DFT-r2SCAN gives the K$_4$ZnP$_2$ (11-20) surface (space group R-3m) (11.3 Å film) a surface energy γ of 0.34 J/m².

DFT (LDA) gives the (11-20) surface of YSc2AlN4 (space group R3m) (6.3 Å film) an EA of 2.58 eV.

DFT-PBE gives Na5MgAg2O4 (space group C2) (far pair) (remark: doubtful: it includes the strain energy of another functional's geometry) a pair association energy (negative favors association) of 0.107 eV.

HSE06@PBE gives Ga$_2$AlP$_2$Sb (space group I-4m2) a theoretical VBM–CBM gap of 1.14 eV.

DFT-PBE gives the SrPbZrTiO$_6$ (100) surface (space group I-4) (8.6 Å film) a theoretical VBM–CBM gap of 2.54 eV.

DFT-r2SCAN gives BaCaH$_4$Ge$_2$O$_8$ (space group I-4) a m$_e$* of 0.43 m_e.

DFT-PBE predicts that the (111) surface of fluorite-type CoSi2 (space group Fm-3m) (9.2 Å film) (remark: doubtful: it includes the strain energy of another functional's geometry) has a surface energy γ of 1.58 J/m².

DFT-PBEsol predicts that the (11-20) surface of In3PAsSb (space group P3m1) (6.5 Å film) has a surface energy γ of 0.52 J/m².

DFT-PBE predicts that the (010) surface of rammelsbergite (NiAs2) (space group Pnnm) (5.8 Å film) has a surface energy γ of 0.99 J/m².

DFT-PBE gives Cd3Hg3Be5ZnS12 (space group P31m) a theoretical VBM–CBM gap of 0.85 eV.

PBEsol+U gives the neutral Va_Zn defect in ZnCdTi2O6 (space group #146) (40 atoms per supercell) a net spin magnetization integrated over the cell of 1.958 Bohr magnetons and a maximum local spin moment of 0.115 Bohr magnetons.

DFT-PBE gives CuInTe$_2$ (copper indium telluride) (space group C2/m) a theoretical VBM–CBM gap of 0.00 eV. In experiments on CuInTe2 (I-42d), the band gap is 1.06 eV.